Relaxed structures from a DFT study of interstitial Ti in Sb2Se3 (Pnma)

They can include metastable forms and reference structures, such as a clean host or a free molecule. Learned potentials proposed many of the starting structures, and made any amorphous part.

A periodic cell (Sb48Se72Ti, charge -1, atomic moments summing to 0.8 μB), relaxed in r2SCAN+rVV10:
121
Lattice="0 11.9659 11.609 0 11.9659 -11.609 -12.0115 0 11.609" pbc="T T T"
Se -0.799 14.93 -7.37
Se -0.724 10.94 -7.289
Sb -1.814 12.934 -5.356
Sb -1.775 8.96 -5.343
Sb -6.353 11.059 -3.793
Se -2.528 6.969 -3.519
Se -2.548 10.949 -3.526
Se -2.544 14.955 -3.545
Se -8.53 11.018 -2.205
Sb -0.318 2.977 -1.986
Sb -0.37 6.978 -1.95
Sb -0.37 10.962 -1.96
Sb -0.369 14.944 -1.978
Sb -0.349 18.909 -1.986
Se -5.367 9.043 -1.402
Se -5.379 13.045 -1.443
Se -5.353 17.017 -1.425
Se -1.556 4.961 -0.628
Se -1.573 8.974 -0.603
Se -1.562 12.964 -0.62
Se -1.551 16.939 -0.619
Se -1.528 20.918 -0.633
Sb -7.787 8.98 -0.442
Sb -7.759 13.026 -0.406
Sb -4.276 19.078 0.432
Sb -4.306 7.105 0.468
Sb -4.299 11.045 0.505
Sb -4.272 15.116 0.513
Se -10.524 10.94 0.629
Se -6.697 7.01 1.499
Se -6.669 15.045 1.542
Se -6.686 11.047 1.556
Sb -11.79 12.932 1.911
Se -3.476 13.028 2.311
Se -3.529 17.044 2.306
Se -3.469 5.187 2.413
Se -3.559 9.097 2.353
Se -3.461 20.925 2.376
Se -3.43 1.066 2.458
Se -9.526 8.992 3.535
Se -9.636 12.924 3.482
Se -9.496 16.858 3.467
Sb -5.732 13.081 3.674
Sb -5.696 21.043 3.83
Sb -5.716 5.035 3.879
Sb -5.773 8.981 3.9
Sb -5.723 17.069 3.97
Se -0.654 6.895 4.209
Se -0.619 10.941 4.296
Se -0.642 14.937 4.341
Se -0.653 18.963 4.303
Se -4.531 14.993 5.212
Se -4.529 3.112 5.285
Se -4.488 7.124 5.297
Sb -10.345 10.94 5.332
Sb -10.414 14.912 5.273
Sb -10.235 18.83 5.302
Se -4.444 18.949 5.29
Se -4.52 22.951 5.272
Sb -10.281 6.984 5.369
Se -4.901 11.08 5.386
Se -7.808 13.361 6.055
Sb -1.778 4.945 6.224
Sb -1.66 8.848 6.181
Sb -1.694 12.921 6.236
Se -7.679 17.315 6.242
Sb -1.73 16.966 6.283
Se -7.601 8.927 6.394
Se -7.581 1.063 6.501
Se -7.565 5.064 6.518
Se -7.574 21.067 6.494
Ti -6.931 11.337 7.105
Se -11.336 5.006 7.307
Se -11.391 8.98 7.305
Se -11.433 12.956 7.273
Se -11.398 16.929 7.266
Sb -6.279 14.814 7.586
Sb -6.349 19.004 7.632
Sb -6.295 7.09 7.72
Sb -6.366 3.05 7.831
Se -2.502 6.959 8.046
Se -2.328 10.782 7.968
Se -2.461 14.984 8.029
Sb -4.888 12.434 8.445
Se -8.508 11.063 9.136
Se -8.535 14.962 9.301
Se -8.546 3.069 9.398
Se -8.499 7.094 9.392
Se -8.498 18.929 9.408
Sb -0.243 10.905 9.649
Se -5.287 9.121 10.19
Se -5.295 16.955 10.25
Se -5.653 13.099 10.817
Se -1.568 12.903 10.878
Sb -8.272 12.952 10.971
Sb -7.69 9.031 11.117
Sb -7.768 5.085 11.172
Sb -7.714 16.987 11.187
Se -10.541 2.926 12.212
Se -10.511 6.961 12.234
Se -10.525 10.938 12.249
Sb -4.263 11.049 12.317
Se -10.524 14.983 12.261
Sb -4.204 15.181 12.322
Se -10.508 18.917 12.258
Se -6.69 7.113 13.059
Se -6.611 10.977 13.439
Se -6.575 15.089 13.412
Sb -11.706 4.965 13.587
Sb -11.693 8.93 13.632
Sb -11.665 12.954 13.606
Sb -11.718 16.961 13.632
Sb -11.71 20.903 13.601
Se -9.471 8.949 15.136
Se -9.482 12.956 15.163
Se -9.513 16.95 15.171
Sb -5.683 13.035 15.479
Sb -10.242 10.897 16.955
Sb -10.259 14.941 16.969
Se -11.272 8.87 18.848
Se -11.341 12.943 18.909

A periodic cell (Sb24Se36Ti), relaxed in r2SCAN+rVV10 with forces of up to 0.14 eV/Å left:
61
Lattice="0 0 -11.609 0 -11.9659 0 -12.0115 0 0" pbc="T T T"
Sb -4.263 -8.953 -11.196
Sb -4.261 -4.945 -11.236
Sb -4.248 -0.913 -11.191
Se -10.488 -5.019 -10.978
Se -10.462 -9.008 -10.907
Se -10.477 -1.002 -10.847
Se -6.644 -4.952 -10.161
Se -6.676 -8.912 -10.127
Se -6.664 -0.977 -10.145
Sb -11.769 -6.961 -9.653
Sb -11.788 -3.05 -9.574
Sb -11.798 -10.974 -9.48
Se -3.44 -6.931 -9.406
Se -3.453 -2.952 -9.402
Se -3.588 -10.922 -9.319
Se -9.526 -10.964 -8.112
Se -9.539 -6.987 -8.136
Se -9.524 -3.028 -8.128
Sb -5.798 -10.911 -7.86
Sb -5.636 -6.889 -7.872
Sb -5.633 -2.949 -7.855
Se -0.631 -1.057 -7.382
Se -0.672 -8.929 -7.326
Se -0.678 -4.99 -7.287
Se -4.541 -8.922 -6.486
Se -4.462 -4.911 -6.452
Se -4.537 -0.913 -6.474
Sb -10.263 -8.923 -6.307
Sb -10.251 -4.998 -6.272
Sb -10.245 -1.09 -6.309
Sb -1.798 -10.975 -5.587
Sb -1.713 -3.049 -5.344
Se -7.589 -10.976 -5.21
Se -7.532 -6.995 -5.239
Sb -1.723 -6.973 -5.242
Se -7.546 -2.989 -5.23
Se -11.406 -10.993 -4.475
Se -11.288 -3.026 -4.474
Se -11.305 -6.963 -4.378
Sb -6.281 -8.987 -3.988
Sb -6.308 -0.997 -3.958
Sb -6.353 -4.995 -3.86
Se -2.436 -9.136 -3.558
Se -2.422 -4.952 -3.508
Se -2.371 -0.859 -3.505
Ti -1.065 -10.981 -2.453
Se -8.491 -8.972 -2.319
Se -8.558 -4.954 -2.32
Se -8.499 -0.942 -2.294
Sb -11.506 -8.543 -1.694
Sb -0.229 -4.9 -1.726
Sb -11.551 -1.415 -1.652
Se -5.364 -6.94 -1.563
Se -5.363 -2.944 -1.564
Se -5.328 -10.924 -1.515
Se -1.473 -6.961 -0.618
Se -1.522 -2.9 -0.557
Sb -7.709 -10.938 -0.472
Sb -7.77 -6.962 -0.536
Sb -7.747 -2.965 -0.521
Se -1.677 -10.765 -0.213

A periodic cell (Sb24Se36Ti, atomic moments summing to 1.3 μB), relaxed in r2SCAN+rVV10 with forces of up to 0.19 eV/Å left:
61
Lattice="0 0 -11.609 0 -11.9659 0 -12.0115 0 0" pbc="T T T"
Sb -4.25 -8.945 -11.209
Sb -4.264 -4.936 -11.25
Sb -4.266 -0.932 -11.214
Se -10.472 -4.986 -10.977
Se -10.415 -8.944 -10.896
Se -10.467 -1.015 -10.796
Se -6.672 -8.915 -10.159
Se -6.647 -4.952 -10.193
Se -6.661 -0.97 -10.169
Sb -11.747 -6.943 -9.599
Sb -11.781 -3.05 -9.523
Sb -11.765 -10.932 -9.449
Se -3.562 -10.926 -9.363
Se -3.434 -6.932 -9.42
Se -3.488 -2.948 -9.415
Se -9.484 -10.93 -8.097
Se -9.516 -6.957 -8.115
Se -9.518 -3.065 -8.094
Sb -5.774 -10.891 -7.873
Sb -5.627 -6.893 -7.879
Sb -5.673 -2.956 -7.862
Se -0.613 -1.032 -7.44
Se -0.638 -8.885 -7.34
Se -0.677 -5.023 -7.262
Se -4.521 -8.912 -6.502
Se -4.461 -4.907 -6.473
Se -4.553 -0.923 -6.517
Sb -10.25 -8.916 -6.308
Sb -10.262 -1.075 -6.306
Sb -10.273 -4.989 -6.233
Sb -1.899 -10.959 -5.535
Se -7.52 -6.991 -5.259
Sb -1.766 -3.039 -5.315
Se -7.564 -10.976 -5.227
Se -7.545 -2.988 -5.241
Sb -1.717 -7.01 -5.15
Se -11.423 -10.998 -4.5
Se -11.323 -2.959 -4.481
Se -11.31 -6.997 -4.263
Sb -6.297 -8.985 -3.957
Sb -6.292 -0.998 -3.968
Sb -6.35 -4.996 -3.882
Se -2.501 -0.853 -3.607
Se -2.486 -9.23 -3.545
Se -2.425 -4.92 -3.49
Ti -0.95 -11.155 -2.47
Se -8.507 -8.956 -2.331
Se -8.551 -4.956 -2.335
Se -8.498 -0.948 -2.32
Sb -0.164 -4.821 -1.723
Se -5.348 -10.924 -1.553
Sb -11.695 -8.683 -1.634
Se -5.346 -6.938 -1.591
Se -5.367 -2.949 -1.568
Sb -11.514 -1.554 -1.578
Se -1.45 -6.936 -0.665
Sb -7.721 -10.935 -0.498
Sb -7.734 -6.966 -0.531
Sb -7.771 -2.973 -0.549
Se -1.56 -2.934 -0.531
Se -1.554 -10.594 -0.221

A periodic cell (Sb48Se72Ti), relaxed in r2SCAN+rVV10:
121
Lattice="0 11.9659 11.609 0 11.9659 -11.609 -12.0115 0 11.609" pbc="T T T"
Se -0.62 11.011 -7.27
Se -0.622 15.092 -6.962
Sb -1.738 9.051 -5.298
Sb -1.72 13.171 -5.175
Sb -6.341 10.934 -3.731
Se -2.504 6.973 -3.521
Se -2.506 10.941 -3.467
Se -2.403 15.055 -3.332
Ti -1.07 17.389 -3.03
Se -8.533 10.939 -2.209
Sb -0.331 6.935 -1.959
Sb -0.308 3.01 -1.905
Sb -0.356 10.843 -1.898
Se -5.35 12.956 -1.502
Sb -0.151 14.676 -1.488
Se -5.321 16.935 -1.467
Se -5.374 8.964 -1.418
Se -1.515 4.978 -0.577
Se -1.486 16.706 -0.574
Se -1.521 8.873 -0.547
Se -1.581 12.721 -0.458
Se -1.544 21.02 -0.533
Sb -7.781 8.948 -0.418
Sb -7.709 12.956 -0.4
Sb -4.275 6.978 0.533
Sb -4.273 10.962 0.516
Sb -4.224 14.978 0.471
Sb -4.242 18.961 0.471
Se -10.514 11.058 0.728
Se -6.664 11.009 1.531
Se -6.628 14.949 1.522
Se -6.659 6.953 1.569
Sb -11.617 13.051 2.05
Se -3.468 4.967 2.31
Se -3.524 8.986 2.32
Se -3.465 12.948 2.315
Se -3.447 16.936 2.278
Se -3.461 20.911 2.314
Se -9.477 9.008 3.581
Se -9.501 13.055 3.674
Se -9.47 16.94 3.716
Sb -5.643 12.971 3.843
Sb -5.657 4.963 3.867
Sb -5.738 9.005 3.869
Sb -5.616 16.932 3.867
Sb -5.632 20.931 3.889
Se -0.607 10.948 4.313
Se -0.612 18.951 4.283
Se -0.604 14.922 4.352
Se -0.662 6.917 4.5
Se -4.462 2.923 5.204
Se -4.515 7.02 5.168
Se -4.495 10.966 5.225
Se -4.429 14.942 5.22
Se -4.433 18.929 5.223
Se -4.45 22.908 5.245
Sb -10.25 6.999 5.376
Sb -10.247 11.055 5.415
Sb -10.25 18.935 5.544
Sb -10.206 15.046 5.679
Sb -2.001 5.069 5.989
Sb -1.741 12.955 6.335
Sb -1.745 16.95 6.31
Se -7.524 4.954 6.431
Sb -1.831 9.004 6.383
Se -7.526 0.954 6.496
Se -7.556 8.958 6.468
Se -7.518 12.949 6.495
Se -7.408 16.92 6.475
Se -7.505 20.885 6.496
Se -11.35 4.989 7.3
Se -11.358 8.96 7.315
Se -11.314 12.926 7.375
Se -10.871 16.996 7.67
Sb -6.327 2.964 7.825
Sb -6.359 6.95 7.811
Sb -6.348 10.935 7.821
Sb -6.245 18.924 7.822
Sb -6.288 14.91 7.862
Se -2.487 14.967 8.103
Se -2.698 7.186 8.214
Se -2.496 11.023 8.152
Se -8.505 2.986 9.371
Se -8.522 6.944 9.381
Se -8.527 10.941 9.402
Se -8.47 14.912 9.433
Se -8.437 18.92 9.415
Sb -0.318 11.015 9.862
Sb -11.557 19.608 10.008
Se -5.361 8.934 10.148
Se -5.337 12.919 10.176
Se -5.342 16.916 10.194
Se -1.544 13.07 11.078
Sb -7.715 4.958 11.182
Sb -7.736 8.952 11.206
Sb -7.722 12.914 11.211
Sb -7.72 16.902 11.242
Sb -4.259 10.953 12.125
Sb -4.25 14.93 12.138
Se -10.393 3.026 12.273
Se -10.403 6.928 12.294
Se -10.456 10.887 12.359
Se -10.478 14.89 12.373
Se -10.519 18.938 12.396
Se -6.614 6.953 13.129
Se -6.651 10.899 13.137
Se -6.645 14.911 13.166
Sb -11.627 8.921 13.642
Sb -11.56 4.992 13.662
Sb -11.676 12.847 13.821
Sb -11.737 16.898 13.768
Sb -11.734 21.045 13.818
Se -3.514 12.912 13.937
Se -9.448 12.942 15.225
Se -9.503 16.942 15.178
Se -9.49 8.894 15.257
Sb -5.698 12.914 15.524
Sb -10.247 10.918 17.029
Sb -10.25 14.916 17.067
Se -11.402 9.032 18.897
Se -11.34 12.963 18.927

A periodic cell (Sb24Se36Ti, charge +1, atomic moments summing to 1.9 μB), relaxed in r2SCAN+rVV10 with forces of up to 0.15 eV/Å left:
61
Lattice="0 0 -11.609 0 -11.9659 0 -12.0115 0 0" pbc="T T T"
Sb -4.266 -8.949 -11.205
Sb -4.261 -4.942 -11.25
Sb -4.257 -0.928 -11.207
Se -10.47 -5.002 -10.984
Se -10.435 -8.961 -10.845
Se -10.441 -1.044 -10.826
Se -6.671 -8.922 -10.155
Se -6.634 -4.95 -10.191
Se -6.65 -0.975 -10.166
Sb -11.751 -6.933 -9.576
Sb -11.762 -3.072 -9.553
Sb -11.758 -10.962 -9.409
Se -3.556 -10.925 -9.356
Se -3.442 -6.937 -9.423
Se -3.45 -2.952 -9.424
Se -9.48 -10.975 -8.069
Se -9.517 -6.939 -8.094
Se -9.523 -3.053 -8.084
Sb -5.77 -10.903 -7.869
Sb -5.626 -6.879 -7.864
Sb -5.627 -2.961 -7.856
Se -0.622 -8.911 -7.39
Se -0.611 -1.068 -7.385
Se -0.668 -4.992 -7.237
Se -4.537 -8.909 -6.501
Se -4.433 -4.914 -6.463
Se -4.536 -0.917 -6.498
Sb -10.247 -8.929 -6.3
Sb -10.246 -1.089 -6.276
Sb -10.26 -5.008 -6.235
Sb -1.924 -10.985 -5.582
Se -7.529 -6.987 -5.258
Se -7.53 -2.99 -5.256
Sb -1.731 -3.013 -5.258
Se -7.57 -10.972 -5.23
Sb -1.742 -6.998 -5.191
Se -11.434 -10.972 -4.512
Se -11.328 -7.029 -4.301
Se -11.317 -2.964 -4.339
Sb -6.301 -8.982 -3.975
Sb -6.309 -0.998 -3.958
Sb -6.359 -4.991 -3.869
Se -2.561 -9.197 -3.606
Se -2.508 -0.81 -3.597
Se -2.448 -4.974 -3.484
Ti -1.012 -10.969 -2.549
Se -8.517 -8.956 -2.32
Se -8.554 -4.958 -2.326
Se -8.515 -0.958 -2.312
Sb -0.212 -4.947 -1.799
Sb -11.613 -8.634 -1.632
Se -5.352 -6.944 -1.581
Se -5.354 -2.951 -1.582
Sb -11.618 -1.323 -1.61
Se -5.36 -10.931 -1.544
Se -1.456 -6.963 -0.65
Se -1.481 -2.92 -0.645
Sb -7.727 -10.943 -0.489
Sb -7.738 -6.962 -0.528
Sb -7.736 -2.978 -0.53
Se -1.532 -10.702 -0.249

A periodic cell (Sb48Se72Ti, charge +2, atomic moments summing to 1.5 μB), relaxed in r2SCAN+rVV10:
121
Lattice="0 11.9659 11.609 0 11.9659 -11.609 -12.0115 0 11.609" pbc="T T T"
Se -0.659 10.935 -7.233
Se -0.657 14.986 -7.23
Sb -1.797 8.962 -5.335
Sb -1.774 12.97 -5.339
Sb -6.275 10.914 -4.053
Se -2.559 10.949 -3.554
Se -2.556 14.981 -3.555
Se -2.543 6.948 -3.524
Sb -0.361 2.968 -2.064
Sb -0.381 6.936 -1.934
Sb -0.392 10.952 -1.946
Sb -0.389 14.966 -1.946
Sb -0.378 18.978 -1.934
Se -5.353 12.954 -1.744
Se -5.388 9.022 -1.523
Se -5.407 16.886 -1.541
Sb -7.847 12.948 -1.188
Se -1.483 4.924 -0.588
Se -1.574 8.956 -0.603
Se -1.592 12.965 -0.625
Se -1.574 16.968 -0.601
Se -1.489 20.998 -0.593
Sb -7.764 8.9 -0.505
Sb -4.28 7.032 0.381
Sb -4.362 11.027 0.45
Sb -4.294 18.892 0.364
Sb -4.37 14.897 0.458
Se -10.351 11.11 0.682
Se -6.691 7.028 1.409
Ti -8.502 12.942 1.419
Se -6.744 10.989 1.604
Se -6.759 14.923 1.601
Sb -11.776 12.964 2.008
Se -3.489 5.041 2.195
Se -3.572 9.047 2.205
Se -3.578 16.885 2.198
Se -3.494 20.863 2.184
Se -3.522 12.966 2.266
Se -9.444 8.974 3.628
Se -9.441 16.951 3.623
Se -9.64 12.961 3.71
Sb -5.648 5.043 3.77
Sb -5.641 20.887 3.773
Sb -5.703 9.008 3.859
Sb -5.662 12.979 3.904
Sb -5.701 16.925 3.857
Se -0.628 6.965 4.268
Se -0.654 10.962 4.293
Se -0.654 14.961 4.298
Se -0.635 18.959 4.264
Se -4.478 3.021 5.086
Se -4.454 7.012 5.148
Se -4.442 18.915 5.146
Se -4.472 22.9 5.087
Se -4.476 10.957 5.208
Se -4.462 14.989 5.211
Sb -10.272 6.932 5.343
Sb -10.264 19.001 5.34
Sb -10.331 10.869 5.527
Sb -10.326 15.064 5.525
Sb -1.746 12.962 6.182
Sb -1.759 16.962 6.246
Se -7.527 5.036 6.331
Sb -1.785 5.005 6.271
Sb -1.749 8.965 6.253
Se -7.523 20.849 6.328
Se -7.546 12.955 6.431
Se -7.549 8.969 6.457
Se -7.542 16.93 6.455
Se -11.384 4.974 7.29
Se -11.408 8.927 7.316
Se -11.41 12.964 7.337
Se -11.4 16.998 7.315
Sb -6.281 3.004 7.559
Sb -6.335 6.973 7.761
Sb -6.362 10.967 7.801
Sb -6.358 14.928 7.807
Sb -6.329 18.917 7.761
Se -2.533 10.973 8.032
Se -2.527 14.952 8.033
Se -2.541 7.01 8.084
Se -8.595 3.048 9.033
Se -8.587 22.844 9.038
Se -8.541 6.975 9.318
Se -8.549 10.981 9.346
Se -8.526 18.928 9.328
Se -8.542 14.934 9.352
Sb -0.366 10.978 9.545
Se -5.388 8.96 10.088
Se -5.372 12.956 10.116
Se -5.373 16.952 10.105
Se -1.513 12.964 10.972
Sb -7.776 5.039 11.102
Sb -7.774 8.984 11.144
Sb -7.763 12.948 11.164
Sb -7.76 16.918 11.159
Sb -4.26 10.943 12.01
Sb -4.253 14.978 12.015
Se -10.507 10.966 12.212
Se -10.499 14.951 12.208
Se -10.352 2.849 12.295
Se -10.476 6.961 12.252
Se -10.473 18.962 12.255
Se -6.706 6.913 13.002
Se -6.643 10.937 13.083
Se -6.637 14.962 13.09
Sb -11.683 8.972 13.579
Sb -11.687 12.969 13.576
Sb -11.673 16.961 13.572
Sb -11.583 4.983 13.684
Sb -11.589 20.945 13.703
Se -3.464 12.948 13.81
Se -9.493 8.995 15.134
Se -9.499 12.964 15.126
Se -9.492 16.932 15.14
Sb -5.665 12.966 15.314
Sb -10.271 10.985 16.935
Sb -10.273 14.952 16.944
Se -7.481 12.938 17.88
Se -11.378 8.981 18.905
Se -11.395 12.961 18.878

A periodic cell (Sb48Se72Ti, charge +1, atomic moments summing to 2 μB), relaxed in r2SCAN+rVV10:
121
Lattice="0 11.9659 11.609 0 11.9659 -11.609 -12.0115 0 11.609" pbc="T T T"
Se -0.661 10.924 -7.228
Se -0.663 14.989 -7.222
Sb -1.783 8.955 -5.347
Sb -1.759 12.965 -5.346
Sb -6.269 10.911 -4.032
Se -2.545 10.944 -3.556
Se -2.539 14.978 -3.556
Se -2.533 6.929 -3.533
Sb -0.339 2.965 -2.064
Sb -0.36 6.927 -1.966
Sb -0.378 10.946 -1.962
Sb -0.371 14.969 -1.959
Sb -0.362 18.98 -1.949
Se -5.299 12.946 -1.743
Se -5.382 8.997 -1.543
Se -5.378 16.893 -1.527
Sb -7.791 12.943 -1.135
Se -1.468 4.911 -0.596
Se -1.553 8.935 -0.621
Se -1.574 12.961 -0.639
Se -1.559 16.974 -0.614
Se -1.472 21.002 -0.593
Sb -7.746 8.901 -0.481
Sb -4.268 7.012 0.364
Sb -4.298 11.005 0.418
Sb -4.296 14.897 0.438
Sb -4.266 18.894 0.382
Se -10.321 11.148 0.669
Se -6.678 7.003 1.393
Se -6.73 10.924 1.542
Ti -8.37 12.933 1.502
Se -6.728 14.955 1.559
Sb -11.779 12.953 1.948
Se -3.481 5.026 2.184
Se -3.546 9.016 2.187
Se -3.537 16.877 2.204
Se -3.471 20.881 2.193
Se -3.521 12.939 2.253
Se -9.449 8.968 3.611
Se -9.448 16.944 3.607
Se -9.657 12.957 3.717
Sb -5.628 5.033 3.775
Sb -5.692 9 3.819
Sb -5.688 16.916 3.828
Sb -5.627 20.89 3.772
Sb -5.669 12.977 3.88
Se -0.633 6.968 4.29
Se -0.631 10.957 4.277
Se -0.634 14.956 4.277
Se -0.634 18.95 4.285
Se -4.456 3.014 5.091
Se -4.437 7.007 5.136
Se -4.437 18.909 5.14
Se -4.459 22.907 5.094
Se -4.476 10.955 5.178
Se -4.452 14.968 5.193
Sb -10.263 6.93 5.344
Sb -10.259 18.988 5.338
Sb -10.321 10.864 5.502
Sb -10.324 15.065 5.511
Sb -1.731 8.959 6.236
Sb -1.728 12.961 6.191
Sb -1.746 16.969 6.216
Se -7.471 0.979 6.291
Se -7.514 5.022 6.345
Sb -1.775 5.004 6.263
Se -7.521 20.862 6.337
Se -7.534 8.957 6.437
Se -7.548 12.932 6.419
Se -7.531 16.911 6.43
Se -11.375 4.956 7.281
Se -11.402 8.911 7.319
Se -11.397 12.958 7.337
Se -11.394 17.003 7.322
Sb -6.257 2.999 7.581
Sb -6.327 6.971 7.76
Sb -6.351 10.953 7.782
Sb -6.353 14.914 7.782
Sb -6.333 18.905 7.757
Se -2.511 10.983 8.037
Se -2.506 14.938 8.03
Se -2.528 7.023 8.08
Se -8.555 3.04 9.076
Se -8.564 22.859 9.072
Se -8.518 6.971 9.321
Se -8.534 10.965 9.339
Se -8.54 14.917 9.329
Se -8.523 18.913 9.31
Sb -0.341 10.984 9.555
Se -5.362 8.955 10.092
Se -5.365 12.946 10.103
Se -5.37 16.934 10.076
Se -1.507 12.959 10.98
Sb -7.747 5.011 11.127
Sb -7.754 8.971 11.135
Sb -7.763 16.907 11.121
Sb -7.752 12.942 11.154
Sb -4.249 10.944 12.011
Sb -4.251 14.966 12.006
Se -10.455 6.952 12.234
Se -10.492 10.951 12.212
Se -10.485 14.952 12.209
Se -10.451 18.958 12.233
Se -10.328 2.802 12.282
Se -6.673 6.919 13.024
Se -6.634 10.94 13.082
Se -6.634 14.959 13.077
Sb -11.566 4.96 13.617
Sb -11.674 8.956 13.571
Sb -11.677 12.956 13.568
Sb -11.655 16.958 13.569
Sb -11.577 20.948 13.634
Se -3.456 12.954 13.811
Se -9.485 8.975 15.128
Se -9.488 12.956 15.114
Se -9.476 16.937 15.132
Sb -5.653 12.961 15.327
Sb -10.254 10.969 16.928
Sb -10.257 14.945 16.93
Se -11.361 8.987 18.894
Se -11.365 12.958 18.863

A periodic cell (Sb48Se72Ti, charge +4), relaxed in r2SCAN+rVV10:
121
Lattice="0 11.9659 11.609 0 11.9659 -11.609 -12.0115 0 11.609" pbc="T T T"
Se -0.645 10.941 -7.225
Se -0.641 14.972 -7.225
Sb -1.81 9.007 -5.32
Sb -1.771 12.963 -5.344
Sb -6.301 10.927 -4.05
Se -2.562 10.944 -3.555
Se -2.567 14.973 -3.56
Se -2.54 6.986 -3.478
Sb -0.322 2.999 -2.079
Sb -0.375 6.943 -1.854
Sb -0.383 10.957 -1.917
Sb -0.389 14.956 -1.919
Sb -0.378 18.964 -1.866
Se -5.382 12.958 -1.766
Se -5.448 9.027 -1.508
Se -5.443 16.883 -1.528
Sb -7.857 12.954 -1.186
Se -1.639 12.956 -0.652
Se -1.48 4.909 -0.578
Se -1.602 8.977 -0.582
Se -1.609 16.936 -0.587
Se -1.481 20.999 -0.588
Sb -7.831 8.896 -0.512
Sb -4.334 7.062 0.385
Sb -4.335 18.854 0.381
Sb -4.406 11.048 0.488
Sb -4.409 14.871 0.487
Se -10.284 11.156 0.669
Se -6.734 7.048 1.433
Se -6.862 11.036 1.526
Ti -8.566 12.953 1.536
Se -6.866 14.889 1.516
Sb -11.821 12.961 1.773
Se -3.497 5.071 2.214
Se -3.622 9.084 2.217
Se -3.629 16.839 2.216
Se -3.503 20.835 2.209
Se -3.598 12.963 2.296
Se -9.436 8.962 3.629
Se -9.434 16.956 3.635
Se -9.566 12.959 3.69
Sb -5.669 5.041 3.768
Sb -5.667 20.879 3.773
Sb -5.728 9.005 3.922
Sb -5.728 16.92 3.927
Sb -5.712 12.967 4.055
Se -0.608 6.939 4.158
Se -0.61 18.975 4.15
Se -0.687 10.954 4.327
Se -0.689 14.959 4.321
Se -4.493 3.037 5.112
Se -4.486 22.872 5.111
Se -4.474 7.037 5.16
Se -4.463 10.954 5.249
Se -4.471 18.881 5.166
Sb -10.245 6.87 5.284
Se -4.463 14.971 5.256
Sb -10.242 19.045 5.28
Sb -10.359 10.802 5.606
Sb -10.356 15.107 5.61
Sb -1.711 12.952 6.103
Sb -1.807 4.945 6.281
Se -7.561 5.059 6.344
Se -7.561 20.85 6.349
Sb -1.804 8.968 6.389
Sb -1.816 16.933 6.398
Se -7.557 8.985 6.477
Se -7.533 12.962 6.483
Se -7.562 16.926 6.485
Se -11.393 5.004 7.3
Se -11.391 8.902 7.295
Se -11.403 12.954 7.347
Se -11.39 17.008 7.291
Sb -6.3 3.01 7.55
Sb -6.359 6.973 7.781
Sb -6.361 18.93 7.782
Sb -6.363 10.966 7.871
Sb -6.359 14.944 7.876
Se -2.548 6.955 8.123
Se -2.533 10.973 8.071
Se -2.535 14.941 8.083
Se -8.623 3.056 9.045
Se -8.622 22.846 9.051
Se -8.569 7.012 9.333
Se -8.565 18.905 9.347
Se -8.557 10.981 9.379
Se -8.555 14.928 9.383
Sb -0.318 10.928 9.514
Se -5.398 8.956 10.13
Se -5.367 12.954 10.132
Se -5.396 16.959 10.137
Se -1.472 12.954 10.96
Sb -7.825 5.048 11.078
Sb -7.777 8.974 11.197
Sb -7.758 12.951 11.177
Sb -7.776 16.926 11.2
Sb -4.255 10.917 12.047
Sb -4.253 14.999 12.057
Se -10.533 11.003 12.193
Se -10.534 14.909 12.192
Se -10.296 2.818 12.281
Se -10.537 6.993 12.286
Se -10.551 18.919 12.287
Se -6.736 6.895 13.034
Se -6.629 10.937 13.132
Se -6.631 14.969 13.136
Sb -11.726 9.009 13.555
Sb -11.745 12.958 13.579
Sb -11.732 16.902 13.554
Se -3.444 12.954 13.836
Sb -11.654 5.082 13.851
Sb -11.67 20.817 13.873
Se -9.506 9.036 15.098
Se -9.537 12.958 15.111
Se -9.511 16.877 15.099
Sb -5.652 12.956 15.32
Sb -10.283 10.994 16.926
Sb -10.292 14.931 16.928
Se -7.508 12.949 17.879
Se -11.39 8.952 18.921
Se -11.404 12.957 18.889
